Computed values

We ran DFT (r2SCAN) on rhombohedral Ag3KO2 in R-3m and found that its mass density is 5.30 g cm⁻³, its ΔE vs. competing phases is 67 meV/atom and its E_coh is 2.98 eV per atom.

When tetragonal AsBeCu2Mn in P4/nmm is calculated with r2SCAN+rVV10, the magnetic moment per atom is 0.00 μB per atom.

When trigonal B9Ga4N9S4 in P3m1 is calculated with r2SCAN+rVV10, the formation energy is -1.20 eV per atom.

We ran hybrid DFT (HSE06) on trigonal LaO7RbTa2 in P312 (NSP calculation) and found that its volume per atom is 23.4 Å³/atom.

When ThSbN in Cmcm is calculated with DFT (r2SCAN), the mass density is 8.75 g cm⁻³, the ΔE vs. competing phases is 84 meV/atom, the E_coh is 5.82 eV per atom and the DOS at the Fermi level is 0.34 per eV per atom.

When tetragonal CLiN in P4/nmm is calculated with rev-vdW-DF2, the volume per atom is 13.0 Å³/atom. As measured, CLiN (Pnma) has a volume of 17.69 Å³/atom (diffraction).

We ran DFT (r2SCAN) on tetragonal AlO4Ru in P-42_1m and found that its magnetic moment per atom is 0.00 μB per atom.

When monoclinic BrIrTe in C2/m is calculated with hybrid DFT (HSE06), the calculated min. direct gap is 1.50 eV.

We ran r2SCAN+rVV10 on orthorhombic AgCrCsF6 in Imma and found that its magnetic moment per atom is 0.22 μB per atom.

When tetragonal Cs2F5Mn in P4/mmm is calculated with hybrid DFT (HSE06), the calculated electronic band gap is 4.21 eV.

When tetragonal AsBeLi in P4/nmm is calculated with AFQMC on cohesion (against r2SCAN), the ΔE_coh (AFQMC − DFT) is -0.05 eV per atom.

We ran r2SCAN+rVV10 on rhombohedral Br2Cs2O4Os in R3m and found that its volume per atom is 31.5 Å³/atom.